Simulation summary

Crystal, Space group, Case, Functional, Result, experiment
hexagonal Sb2Te, No. 164, -1.6% uniaxial strain along [1-100], r2SCAN+D3(BJ), lowest optical phonon at the zone centre (negative if imaginary) 23.85 cm⁻¹, -
tetragonal Ni8PtPd, No. 83, -, DFT (LDA), calculated band gap 0.00 eV, -
rhombohedral Al2Hf3B4, No. 155, -0.8% uniaxial strain along [1-100], PET-OMAD-S (machine-learned potential), "energy relative to the unstrained cell 0.653 meV/atom; uniaxial stress, positive in tension -2.165 GPa", -
MgSc2O4, Fd-3m, -, DFT-r2SCAN, volume 12.0 Å³/atom, -
tetragonal BaZrO3 (barium zirconate), No. 140, "+3% biaxial strain in the (001) plane, other dimensions held", DSH, calculated smallest direct gap 5.694 eV, "unstrained BaZrO3 (cubic perovskite, Pm-3m): smallest direct gap 4.89 eV (UV-visible transmittance)"
orthorhombic HgCu2GeSe2Te2, No. 42, -1.6% biaxial strain in the (010) plane, DFT (LDA), "density of states within about 0.2 eV of the Fermi level 0.082 states/eV per atom; energy relative to the unstrained cell 4.301 meV/atom; mean in-plane stress, positive in tension -1.762 GPa", -
tetragonal Ru3Ir5, No. 123, -, DFT-PBEsol, formation energy -0.03 eV/atom, -
beta-molybdenum monoboride, -, "+1.6% biaxial strain in the (001) plane, other dimensions held", revTPSS, density of states within about 0.2 eV of the Fermi level 0.487 states/eV per atom; mean Fermi velocity 5.563 10⁵ m/s, -
trigonal ordered CdSe0.5Te0.5, No. 156, -, HISS+SOC, calculated band gap 1.01 eV, -
rhombohedral AgCaTeCl, No. 166, -, TM, hole mass (harmonic mean over directions) 0.530 m_e, -
rhombohedral HgPb3STe3, No. 160, -, DFT (LDA), volume 28.6 Å³/atom, -
Zr4SeS, C2/m, -, DFT-PBEsol, volume 20.5 Å³/atom, -
monoclinic Zn4BeSe2Te3, No. 8, -, DFT-HSE06, calculated band gap 2.09 eV, -
monoclinic ordered Zn0.5Cd0.5P2, No. 7, -, DFT (LDA), electron effective mass 0.54 m_e, -
orthorhombic InZnLa2, No. 25, -, BLYP, density of states within about 0.2 eV of the Fermi level 0.926 states/eV per atom; mean Fermi velocity 2.419 10⁵ m/s, -
trigonal Al3NiTi2, No. 156, -, DFT-PBEsol, calculated band gap 0.00 eV, -